Computed values

ZrN (space group P6_3/mmc), +1.5% strain applied along the [11-20] axis | DFT-PBEsol | calculated bandgap energy: 0.00 eV [observed: unstrained ZrN (Fm-3m): band gap = 0 eV (a metal, no gap)]
W2SeTe3 (space group P3m1) | PBE+D3(BJ) (remark: without LO-TO splitting) | highest Γ-point phonon frequency: 274 cm⁻¹
InAlP2 (space group P3m1), +1% (11-20) biaxial strain | PET-MAD-S 1.6 (machine-learned potential) | volume: 23.3 Å^3/atom
YScAlN3 (space group I4mm) | DFT-PBEsol | volume: 11.7 Å^3/atom
Cs6NiCdO2 (space group P-6m2) | DFT-r2SCAN | calculated bandgap energy: 0.00 eV
KTlI2 (space group P4/mmm) | MACE-MPA-0 (machine-learned potential) | C44: 4.15 GPa | ν (Hill average): 0.297 | polycrystalline longitudinal elastic wave velocity vl: 2.111 km s⁻¹ | polycrystalline transverse sound velocity: 1.134 km s⁻¹ | ΘD (elastic): 110.0 K
KYAl8 (space group C2/m) | DFT (LDA) | unit-cell edge length a: 11.99 Å | lattice constant b: 4.290 Å | c: 8.491 Å | mass density: 2.810 g/cc | mean nearest-neighbour (NN) spacing: 2.696 Å | lattice parameter β (conventional cell): 111.5 degrees
ZrTi2TaSi8 (space group C222) | r²SCAN+rVV10 | DOS within ~0.4 eV of EF: 0.265 states/eV per atom
GeZn2O3 (space group P3m1) | HSE06@PBE | calculated smallest direct gap: 2.199 eV
P-AuBr | DFT-PBE | average electron effective mass: 0.73 m_0
CoMgTi4O8 (space group F-43m) | AM05 | magnetic moment: 0.08 μB/atom
Sr2RuPbO6 (space group P4/mmm) | DFT (LDA) (remark: doubtful: the run may have ended in a false, metastable or unconverged electronic or spin state) | DOS within ~0.2 eV of EF: 0.555 states/eV per atom | highest spin magnetic moment among all atomic sites: 0.000 μ_B
Cd5S4Se (space group R3m) | Stillinger-Weber (force field) | volume: 25.4 Å^3/atom
TiWRh4 (space group F-43m) | PET-OMat-S (machine-learned potential) | wavenumber of the lowest-lying optical phonon at the Brillouin zone centre (negative if imaginary): -130.8 cm⁻¹
Lu2TaNbO8 (space group P2), -0.75% strain applied along the [100] axis | MACE-MPA-0+D3(BJ) (machine-learned potential) | volume: 11.8 Å^3/atom
GaAlWO6 (space group P-42_1m), +0.5% (001) biaxial strain | DFT-PBE | unit-cell edge length a: 4.610 Å | c: 8.826 Å | mass density: 6.665 g/cc | mean nearest-neighbour (NN) spacing: 1.920 Å | shortest Ga–neighbor distance in the first coordination shell: 1.988 Å | maximum distance from Ga to its first-shell neighbors: 2.033 Å
MgRuO3 (space group C2/c) | MACE-MPA-0 (machine-learned potential) | volume: 11.8 Å^3/atom
Ta2Pt2S5Se3 (space group Pm) | SCAN | DOS within ~0.4 eV of EF: 0.217 states/eV per atom
YNbO4 (space group P2_1/c), +2.4% (001) biaxial strain | DFT-r2SCAN | mean biaxial stress (tension positive): 6.495 GPa
HfZrTi2N4 (space group Cccm) | LAK | DOS within ~0.4 eV of EF: 0.378 states/eV per atom
SnMgO2, sheet, +1.5% uniaxial strain along a shortest lattice vector | PBE+D3 | elastic strain energy: 0.753 meV atom⁻¹ | σ2D (uniaxial, tensile positive): 0.403 N/m
Ge3Si3N8 (space group P-6), (0001) in-plane biaxial strain of +2%, no out-of-plane cell relaxation | HSE06@PBE | calculated bandgap energy: 3.92 eV
Fe15Co (space group Pm-3m), -1% strain applied along the [001] axis | DFT-PBEsol | mass density: 8.534 g/cc | mean nearest-neighbour (NN) spacing: 2.418 Å | shortest Fe–neighbor distance in the first coordination shell: 2.417 Å | maximum distance from Fe to its first-shell neighbors: 2.422 Å | average transverse strain: 0.326 %
Mo4S5Se3 (space group Pm), Pm order with 55% unlike pairs | r²SCAN+rVV10 | calculated smallest direct gap: 1.327 eV